formula	space group	case	theory	calculated band gap [eV]	experiment
wolframite-type ScTaO4	P2/c	+2.4% uniaxial strain along [010]	hybrid DFT (HSE06)	5.72	-
Pb2Cd4Se3Te3	Cm	at 1.5 GPa	GW (G0W0@r2SCAN)	1.59	-
trigonal Ac2 Cl2 Se1 Te1	#164	-	M06-SX	1.67	-
tetragonal Cu2 O2 Sr1	#141	lattice parameters set to BaCu₂O₂ values	HSEsol	3.18	unstrained Cu2 O2 Sr1 (I41/amd): band gap = 3.3 eV (298 K)
monoclinic Cr1 Hf1 N3 Nb1	#15	-	HSE12s	0.00	-
rhombohedral Pb3 S2 Sn2 Te3	#160	-	r2SCAN0	1.24	-
trigonal Br3 Cl1 H2 Sc2	#156	-	DFT (r2SCAN)	3.05	-
Ba2MgUO6	Fm-3m	+2% biaxial strain in the (111) plane	hybrid DFT (HSE06)	3.89	-
baddeleyite-type titania	-	-	hybrid DFT (HSE06)	3.92	TiO2 (I41/amd): band gap = 3.4 eV
trigonal Ca1 K2 Se2	#164	-0.8% (101̄0) biaxial strain	hybrid DFT (HSE06)	2.95	-
AgPtCuAl5	P4mm	+1.5% uniaxial strain along [001]	hybrid DFT (HSE06)	0.00	-
MgIn2SnN4	I-42m	-	hybrid DFT (HSE06)	1.36	-
orthorhombic Au3 La4 Ru1	#25	-	DFT-PBEsol	0.00	-
tetragonal Ag1 Al3 Ba2 Tl4	#115	-	hybrid DFT (HSE06)	0.00	-
rhombohedral Ga2 In2 N7 Sc3	#160	-	hybrid DFT (HSE06)	2.86	-
NbV2Ge6	C222	-2.25% biaxial strain in the (010) plane, other dimensions held	OFR2	0.00	-
orthorhombic U₃O₈ (uranium(V,VI) oxide)	#65	+0.75% (010) biaxial strain	DFT (r2SCAN)	0.30	U3O8 (Amm2): band gap = 1.89 eV (film, UV-vis spectroscopy)
OsAsSe	P21/c	-	hybrid DFT (HSE06)	1.68	-
stibnite antimony(III) sulfide	-	[001], [010] shear strain component = +2.25%	TM	1.34	unstrained Sb2S3 (Pnma): band gap = 1.62 eV
Ba2IrPtO6	Fm-3m	-	LDA+U	0.00	-
MnCdZn2	I4/mmm	-	DFT (r2SCAN)	0.00	-
triclinic C₄H₆N₄O₃Se₂	#2	-2.4% biaxial strain in (100), no Poisson relaxation	HSE06+D3(BJ)	4.19	-
C4H7BrINTe2	Cc	-	hybrid DFT (HSE06)	2.74	-
monoclinic ordered Ge₀.₈Si₀.₂C	#8	under uniaxial strain of +1.5% in the [010] direction	revTPSS	0.00	-
Mg2La2Sb2P	I4/mmm	-	hybrid DFT (HSE06)	0.00	-
orthorhombic Al3 In3 N3 P2 Sb1	#25	+0.5% (100) biaxial strain	AM05	0.00	-
rhombohedral In5 N4 P1	#160	-	hybrid DFT (HSE06)	0.00	-
PuOs2	Fd-3m	-	SOGGA	0.00	-
monoclinic C₁₀H₆O₆	#15	P = 1.5 GPa	HSE06+D3(BJ)	3.32	-
monoclinic O5 S1 Sb2	#8	P = 5 GPa	HLE17	2.80	-
hexagonal ordered W₀.₂₅Mo₀.₇₅Se₂	#187	-1% (0001) biaxial strain	evGW0@r2SCAN	1.34	-
orthorhombic Nb2 Sc1 Si2 Y1	#46	-	DFT (r2SCAN)	0.00	-